First-principles data

LaNi2PbSi (space group I4mm)
functional: RPBE
density of electronic states g(E) within roughly 0.2 eV on either side of the Fermi level: 0.800 states/eV per atom

Ge2V2Te5 (space group P-3m1), applied [1-100]–[11-20] shear of +1.5%
functional: rVV10
density of electronic states g(E) within roughly 0.2 eV on either side of the Fermi level: 0.832 states/eV per atom
spin polarization near EF: 94.85 %
largest on-site spin moment: 2.027 Bohr magnetons
strain energy per atom: 0.484 meV atom⁻¹
σ_shear: 0.362 GPa

Pb2SnSe3 (space group P-3m1), at p = 2 GPa
functional: r2SCAN meta-GGA
atomic volume: 28 Å^3/atom

VSe (space group P63/mmc), using the NiSe cell parameters
functional: DFT (PBE)
remark: doubtful
total magnetic moment per atom: 0.8 μ_B/atom

Hf2ZrVO8 (space group Cmmm)
functional: vdW-DF
total magnetic moment per atom: 0.1 μ_B/atom

Li8HfO6 (space group R-3)
functional: DFT (PBEsol)
remark: doubtful
conduction-band effective mass: 1.53 mₑ

HfWO4 (space group Pc), -0.8% isotropic strain within the (010) plane
functional: DFT (PBE)
computed energy gap: 0.0 eV

Mg3P2 (space group Pn-3m)
functional: DFT (PBEsol)
atomic volume: 21 Å^3/atom
experiment: volume = 20.75 Å³/atom (diffraction)

AlBAs2 (space group I212121)
functional: r2SCAN meta-GGA
directional harmonic mean hole mass ⟨1/mh*⟩⁻¹: 0.284 mₑ

Ta3W3N4 (space group P4mm), -0.5% uniaxial strain along [110]
functional: r2SCAN meta-GGA
a-axis length: 3.024 angstrom
cell parameter along the c axis: 12.75 angstrom
D_calc: 16.38 g/cc
average nearest-neighbor distance ⟨dNN⟩: 2.180 angstrom
shortest N–X distance (X in the first shell): 2.161 angstrom
longest N–neighbour distance in the first coordination sphere: 2.297 angstrom

Cs2AuSbCl6 (space group P4/mmm)
functional: DFT (PBEsol)
atomic volume: 30 Å^3/atom

rock-salt BaSe (space group Fm-3m), +1.6% biaxial strain in the (001) plane
functional: HSE06 hybrid DFT
computed direct band gap: 3.226 eV
experiment: unstrained BaSe (NaCl structure, Fm-3m): smallest direct gap = 3.66 eV (2 K, at X)

BaAgAs (space group P63/mmc)
functional: r2SCAN meta-GGA
remark: doubtful
computed energy gap: 0.3 eV

Fe9Pt2Pd (space group P4/mmm)
functional: EAM (force field)
lowest zone-center optical phonon frequency (negative if imaginary): 73.37 cm-1

Lu2Co3Ga9 (space group Cmcm)
functional: DFT (PBE)
total magnetic moment per atom: 0.0 μ_B/atom

Cd3Mn2Te5 (space group R-3m), non-spin-polarized
functional: r2SCAN meta-GGA
density of electronic states g(E) within roughly 0.4 eV on either side of the Fermi level: 0.574 states/eV per atom

tetragonal perovskite BaTiO3, +0.5% isotropic strain within the (001) plane
functional: PBEsol+U
strain energy per atom: 0.531 meV atom⁻¹
mean biaxial stress (tension positive): 1.457 GPa

Ga5AlP6 (space group C222), -2.4% isotropic strain within the (001) plane
functional: r2SCAN meta-GGA
lowest zone-center optical phonon frequency (negative if imaginary): 101.6 cm-1
average high-frequency dielectric constant: 8.944
orientationally averaged refractive index in the long-wavelength limit: 2.991

Ge3SSeTe (space group Cm), applied [010]–[001] shear of +4.5%
functional: DFT (PBE)
computed direct band gap: 0.494 eV

NiSe (space group Fm-3m)
functional: DFT-LDA
bulk modulus: 144 GPa

Ti2Nb2VN5 (space group R3m), +1.5% isotropic strain within the (0001) plane
functional: DFT-LDA
relative change in the (0001) interplanar spacing: -1.398 %

NaMnF4 (space group P21/c), +3% biaxial strain parallel to (001), zero out-of-plane strain
functional: DFT (PBE)
average nearest-neighbor distance ⟨dNN⟩: 1.945 angstrom
shortest Mn–X distance (X in the first shell): 1.853 angstrom
longest Mn–neighbour distance in the first coordination sphere: 1.893 angstrom

C (space group Fd-3m), +1% biaxial strain in the (001) plane
functional: GFN1-xTB (tight binding)
strain energy per atom: 4.089 meV atom⁻¹
mean biaxial stress (tension positive): 11.61 GPa

Al3AsSb2 (space group Imm2), -3% isotropic strain within the (001) plane
functional: DFT (PBE)
remark: doubtful
average high-frequency dielectric constant: 11.34